Computed values

Formula  Space group  Case  Functional  Remark  Result  measured
Hf2SnV5S12  P-1  -  HSE06  -  theoretical E_gap 0.74 eV  -
Sr2TiGeO6  #123  -  LDA  -  theoretical E_gap 1.65 eV  -
MgNi3B(111) surface  #221  -  r2SCAN+rVV10  -  workfunction 4.78 eV  -
delta-UO3(210) surface  -  -  r2SCAN  -  surface formation energy 0.71 J/m^2  -
Bi3SbS6  #166  -  r2SCAN+rVV10  -  formation enthalpy -0.38 eV atom⁻¹  -
Zr4PbC3  #194  -  r2SCAN  -  mass per unit volume 7.97 g/cm^3; formation energy ΔEcp relative to the most competing phases 1 meV/atom; cohesive energy 6.97 eV atom⁻¹; Fermi-level density of states 0.28 per eV per atom  -
AgGaP2S6  #163  -  r2SCAN+rVV10  -  net spin moment 0.00 μB/atom  -
KGdO2  R-3m  -  r2SCAN+U ΔSCF, scaled to measurement  -  predicted lowest Ce³⁺ 4f → 5d excitation energy 2.33 eV  -
B2 MgAg(100) surface  #221  -  RPBE  -  chlorine adsorption energy calculated with the RPBE functional -1.96 eV; ΔE_ads(OH) at the RPBE level -1.39 eV; RPBE adsorption energy of Cl relative to that of OH -0.57 eV  -
GeAs  #176  -  r2SCAN  -  formation enthalpy -0.04 eV atom⁻¹  -
HgGeSiO5(100) surface  #15  -  r2SCAN  -  VBM depth below vacuum 7.06 eV  -
cubic Laves phase ScCo2  -  -  r2SCAN  -  average volume per atom 13.7 Å3/atom  volume = 13.63 Å³/atom (diffraction)
CaFe2Pt  Cmcm  elements: metals  r2SCAN  -  lowest antisite pair formation energy 1.16 eV  -
Cs2TlYI6  #14  -  HSE06  -  theoretical E_gap 3.72 eV  -
PtSi2  #64  -  r2SCAN  -  formation enthalpy -0.33 eV atom⁻¹  -
SrNb2Se4  #57  -  r2SCAN+rVV10  -  formation enthalpy -1.41 eV atom⁻¹  -
NiSn(BO3)2  #148  -  r2SCAN  the magnetic order is undecided  net spin moment 0.00 μB/atom  -
Cd5Al4S11  #5  substitutional phosphorus impurity at the sulfur site  the study of a defect (r2SCAN+rVV10, along one configuration coordinate)  -  RT width of the acceptor PL band 0.44 eV; Huang-Rhys factor of the defect 24.1  -
ordered PbCd0.5Zn0.5Br4  #82  -  r2SCAN+rVV10  -  shear modulus G 6 GPa; elastic modulus 16 GPa  -
K4CuCl5  #12  -  r2SCAN  -  EST (hole) 1.16 eV; hole polaron level depth (ε_pol − E_VBM) 1.98 eV  -
chalcopyrite LiGaTe2  -  -  r2SCAN  -  average volume per atom 30.1 Å3/atom  -
ordered Mg0.75Cd0.25Te0.25Se0.75  #8  -  r2SCAN+rVV10  -  formation enthalpy -1.17 eV atom⁻¹  -
VO2F(110) surface  #9  -  r2SCAN+rVV10  may be polar  surface formation energy 0.52 J/m^2  -
ThMn2Pt3Sb3(010) surface  #44  -  r2SCAN  -  surface formation energy 0.91 J/m^2  -
BaTaO3  #221  -  r2SCAN  -  E_surf for the lowest-energy termination of the most easily formed face 0.50 J/m^2; work function Φ for the most stable facet and termination 1.51 eV  -
Zr4BN  Imma  (211) surface  PBEsol  -  surface formation energy 2.09 J/m^2  -
Fe3Co7  #123  -  r2SCAN  -  mass per unit volume 8.58 g/cm^3; formation energy ΔEcp relative to the most competing phases 12 meV/atom; cohesive energy 4.83 eV atom⁻¹; Fermi-level density of states 0.78 per eV per atom  -
CaF2  Fm-3m  (111) surface  r2SCAN  -  VBM depth below vacuum 8.50 eV  CaF2 (Fm-3m): ionisation energy = 11.96 eV (printed as work function, counted from valence band top)
Na2AgTiCl6  #163  -  r2SCAN  the magnetic order is undecided  net spin moment 0.10 μB/atom  -
HfGe(410) surface  #11  -  the study of adsorption in HSE06+D4 (starting from r2SCAN's structures)  -  HSE06+D4 adsorption energy of hydrogen -0.38 eV; HSE06+D4 adsorption energy of nitrogen -0.90 eV; hydrogen adsorption energy minus nitrogen adsorption energy using HSE06 with the D4 dispersion correction 0.52 eV  -
BP  #160  -  HSE06  -  theoretical E_gap 2.05 eV  BP (phase not stated): band gap = 2.1 eV (approximate value)
Rb4AsBr3(40-1) surface  #4  -  r2SCAN+rVV10  -  surface formation energy 0.22 J/m^2  -